Simulation summary

Formula & Symmetry & System & Functional & Result & observed \\
\hline
Li2S & Fm-3m & at 4 GPa & GGA-PBEsol & unit-cell parameter a 5.510 Å; density ρ 1.825 g/cc; average nearest-neighbor distance ⟨d_NN⟩ 2.386 Å; avg. NN distance at the S site (8 neighbors) 2.386 Å & Li2S (antifluorite, Fm-3m) at ambient pressure: a = 5.708 Å; Li2S (fluorite, Fm-3m) at ambient pressure: density = 1.63 g/cm³ (X-ray) \\
O4TaY & P-4m2 & - & GGA-PBEsol & unit-cell parameter a 3.556 Å; lattice parameter c 5.335 Å; density ρ 8.217 g/cc; average nearest-neighbor distance ⟨d_NN⟩ 2.097 Å; shortest distance between tantalum and a neighbouring atom 2.022 Å & O4TaY (phase not stated): density = 7.5 g/cm³ (Nb-activated phosphor) \\
Ge2In2STe4 & Cm & at 4 GPa & r²SCAN & unit-cell parameter a 12.79 Å; cell length b 5.792 Å; lattice parameter c 8.911 Å; density ρ 6.491 g/cc; average nearest-neighbor distance ⟨d_NN⟩ 2.730 Å; shortest S nearest-neighbour distance 2.559 Å & - \\
CdHgS2 & R3m & - & GGA-PBE & unit-cell parameter a 4.217 Å; lattice parameter c 20.61 Å; density ρ 5.920 g/cc; average nearest-neighbor distance ⟨d_NN⟩ 2.575 Å; shortest Cd nearest-neighbour distance 2.570 Å; longest center-to-vertex distance in the Cd coordination polyhedron 2.572 Å & - \\
2H-CuScO2 & P63/mmc & - & GGA-PBEsol & unit-cell parameter a 3.201 Å; lattice parameter c 11.30 Å; density ρ 4.653 g/cc; average nearest-neighbor distance ⟨d_NN⟩ 1.889 Å; shortest Sc nearest-neighbour distance 2.106 Å; longest center-to-vertex distance in the Sc coordination polyhedron 2.106 Å & a = 3.216, c = 11.408 Å (50 K, diffraction) \\
HfO2PbS & P4/mmm & at 3 GPa & GGA-PBE & unit-cell parameter a 4.104 Å; lattice parameter c 5.127 Å; density ρ 8.649 g/cc; average nearest-neighbor distance ⟨d_NN⟩ 2.324 Å; shortest S nearest-neighbour distance 2.564 Å; longest center-to-vertex distance in the S coordination polyhedron 2.902 Å & - \\
F2O4SeV2 & Imma & - & PBE+U & unit-cell parameter a 8.023 Å; cell length b 11.54 Å; lattice parameter c 5.670 Å & - \\
Al4MgO8Zn & F-43m & - & GGA-PBEsol & unit-cell parameter a 8.103 Å; density ρ 4.065 g/cc; average nearest-neighbor distance ⟨d_NN⟩ 1.923 Å & - \\